Crystal; Symmetry; Case; Theory; Remark; Result; lab value
η-aluminium fluoride; -; temperature: 300; r2SCAN meta-GGA; -; lattice thermal conductivity along c at 300 K by the Boltzmann equation in r2SCAN 13.97 W/(m K); AlF3 (phase not stated): thermal conductivity = 0.31 W/(m K) (cross-plane, 0.194-0.544 um film on sapphire)
(110) KLiHfO3 surface; Cmcm; -; r2SCAN meta-GGA; -; surface energy 0.33 J/m2; -
CuRhRuO4; Imma; -; r2SCAN meta-GGA; -; formation energy -0.88 eV/atom; -
(101) Y4GaSe3 surface; I4/mmm; -; r2SCAN meta-GGA; -; surface energy 0.83 J/m2; -
ZnAl2GeSb4; I-4; -; r2SCAN+rVV10; -; "shear modulus 32 GPa; Young's modulus 81 GPa"; -
VO; Pmmn; temperature: 300, mass of: O, mass: 4.0; Boltzmann equation in r2SCAN+U, with O's mass set to 4; without scattering by spins; "mean lattice thermal conductivity at 300 K by the Boltzmann equation in r2SCAN+U, with one element's mass changed 122.01 W/(m K); lattice thermal conductivity in its best direction at 300 K by the Boltzmann equation in r2SCAN+U, with one element's mass changed 152.63 W/(m K); lattice thermal conductivity in its worst direction at 300 K by the Boltzmann equation in r2SCAN+U, with one element's mass changed 92.04 W/(m K); ratio of the best direction's lattice thermal conductivity to the worst's at 300 K by the Boltzmann equation in r2SCAN+U, with one element's mass changed 1.66; mean lattice thermal conductivity with one isotope of each element at 300 K by the Boltzmann equation in r2SCAN+U, with one element's mass changed 122.19 W/(m K); lattice thermal conductivity along a at 300 K by the Boltzmann equation in r2SCAN+U, with one element's mass changed 152.63 W/(m K)"; -
YbCuZn2; Cmcm; -; r2SCAN meta-GGA; -; volume 17.2 Å³/atom; -
CuC2H6SeCl; P2_1/c; -; HSE06+D3; -; volume 11.7 Å³/atom; -
Mg5HgS6; C2/c; -; r2SCAN meta-GGA; -; "density 3.90 g/cm³; energy above competing phases 66 meV/atom; cohesive energy 3.59 eV/atom"; -
lithium vanadium disulfide (LiVS2); P31m; -; r2SCAN meta-GGA; -; "density 3.19 g/cm³; cohesive energy 4.41 eV/atom"; -
Cs2RbVTe3Se; Pmn2_1; -; HSE06 hybrid DFT; -; calculated least direct gap 1.67 eV; -
K2NaSbSeS3; Cm; -; r2SCAN+rVV10; -; bulk modulus 21 GPa; -
half-Heusler YAuSn; -; -; r2SCAN meta-GGA; -; volume 25.0 Å³/atom; YAuSn (P63mc): volume = 22.87 Å³/atom (diffraction)
KSrBiTeO6; P2_1; -; r2SCAN meta-GGA; -; magnetic moment 0.00 μB/atom; -
In16O19F5; P1; -; r2SCAN+rVV10; -; bulk modulus 140 GPa; -
BeCdZn2P4; Pc; -; HSE06 with spin-orbit coupling; -; calculated band gap 1.22 eV; -